DFT results

compound, space group, system, lab value, method, remark, result
Ta2WMoSe8, #25, -, -, vdW-DF-C09, "doubtful: the average over energy may be far from the value at the Fermi level itself, and can even change the other way", DOS within ~0.4 eV of EF 0.470 states/eV per atom
(001)-oriented Li4NH surface, #88, 9.8 Å film, -, HSE06@PBE, -, EA 1.32 eV
LaGa2, -, "(11-20) film, about 8 Å thick", -, PBE, doubtful: the cell isn't fully relaxed, electron work function 3.86 eV
Bi2Te3, #166, "free-standing 2D crystal, 1 layer", Bi2Te3 (R-3m): electron affinity 5.2 eV, LDA, -, EA 4.65 eV
(11-20)-oriented FePd surface, #166, 9.3 Å film, -, LDA, -, electron work function 4.45 eV
In2TeSe, #8, "free-standing 2D crystal, 1 layer", -, PET-MAD-S 1.6+D3(BJ) (machine-learned potential), -, ΔEf -0.49 eV/atom
VSiC2, #156, "Al substituting for Si, 1 in 9", -, PBE, -, substitutional energy 0.11 eV
Ga2CS, #160, -, -, PBEsol, -, hole effective mass (harmonic mean over directions) 0.278 mₑ; isotropic shear modulus μ (Hill approximation) 54.06 GPa; isotropic Young's modulus in the Voigt–Reuss–Hill (VRH) scheme 136.8 GPa; elastic stiffness constant C11 218.9 GPa; elastic stiffness constant C12 69.74 GPa
(11-20)-oriented wurtzite ZnS surface, #186, 9.5 Å film, ZnS (phase not stated): ionisation energy 7.5 eV, PBEsol, -, E_vac − E_VBM 6.14 eV
BAs, #194, "free-standing 2D crystal, 1 layer", "bulk BAs (cubic (zinc blende), F-43m): band gap 1.82 eV (single crystal, 300 K, UV-visible absorption)", HSE06, -, calculated band gap Eg 1.18 eV
(001)-oriented orthorhombic NaBF4 surface, -, 10.4 Å film, -, PBE, -, EA 1.73 eV
Hf2MoSiC4, #156, -, -, PBEsol, -, DOS within ~0.4 eV of EF 0.525 states/eV per atom